DFT results

Q: What does SevenNet-l3i5 (machine-learned potential) give for cesium lithium sulfate (F-43m)?
A: The average volume per atom is 18 Å³/atom.
When CsLiSO4 (Pnma) is measured, the volume is 16.19 Å³/atom (diffraction).

Task: estimate the vdW-DF-cx result for PtSi (C2/m).
Answer: calculated electronic band gap 0.0 eV
Experimentally, PtSi (phase not stated) has a band gap of 0 eV (metallic, no gap).

Task: estimate the HSE06 hybrid DFT result for Rb₄SeTe (R-3m).
Answer: average volume per atom 48 Å³/atom

Task: estimate the DFT (PBEsol) result for HfPtCuIn (F-43m).
Answer: electronic density of states near the Fermi level (within about 0.2 eV) 0.366 states/eV per atom, mean carrier speed at the Fermi energy 4.638 10⁵ m/s, Hill shear modulus 40.37 GPa, Hill-averaged Young's modulus 112.1 GPa, C11 184.2 GPa and C12 157.9 GPa

Q: What does DFT (PBEsol) give for ZnAl2O4 spinel (Fd-3m) (-2.25% uniaxial strain along [111], other dimensions held)?
A: The lowest zone-centre optic mode frequency (negative when imaginary) is 190.8 cm⁻¹, the mean electronic dielectric constant ε∞ is 3.458, the n∞ (orientational average) is 1.860 and the linear birefringence (e-ray index minus o-ray index) is -0.013.
Experiment gives unstrained ZnAl2O4 (gahnite, Fd-3m) a refractive index of 1.82 (single crystal, at 589 nm).

Task: estimate the HSE06 hybrid DFT result for MgHgSe₂ (Pmn2₁).
Answer: calculated Eg^dir 1.332 eV

Task: estimate the MACE-MPA-0 (machine-learned potential) result for Ba₃Pd₃Zn₃CdSi₂ (Cm) (remark: without LO-TO splitting).
Answer: highest-frequency Γ mode without LO–TO splitting 261 cm⁻¹

Task: estimate the HSE06 hybrid DFT result for Cu2HgBr2I2 (P1).
Answer: average volume per atom 32 Å³/atom

Task: estimate the MACE-MPA-0 (machine-learned potential) result for magnesium gallate (Cmcm).
Answer: Hill shear modulus 78.68 GPa, Hill-averaged Young's modulus 205.1 GPa, Poisson's ratio νH in the Hill approximation 0.303, polycrystalline P-wave velocity 7.078 km s⁻¹, polycrystalline shear wave velocity 3.759 km s⁻¹ and Debye temperature from elastic constants 586.4 K

Q: What does r2SCAN meta-GGA give for molybdenum dinitride (P-6m2) (under 2.5 GPa pressure) (remark: without LO-TO splitting)?
A: The highest-frequency Γ mode without LO–TO splitting is 1100 cm⁻¹.

Task: estimate the mBEEF result for BaMgSn₂Te₄ (P2/m).
Answer: ΔHf -0.7 eV/atom

Q: What does SevenNet-l3i5 (machine-learned potential) give for antiperovskite La₃InO (Pm-3m) (+2.25% strain along [110], no Poisson relaxation) (remark: without LO-TO splitting)?
A: The highest-frequency Γ mode without LO–TO splitting is 259 cm⁻¹.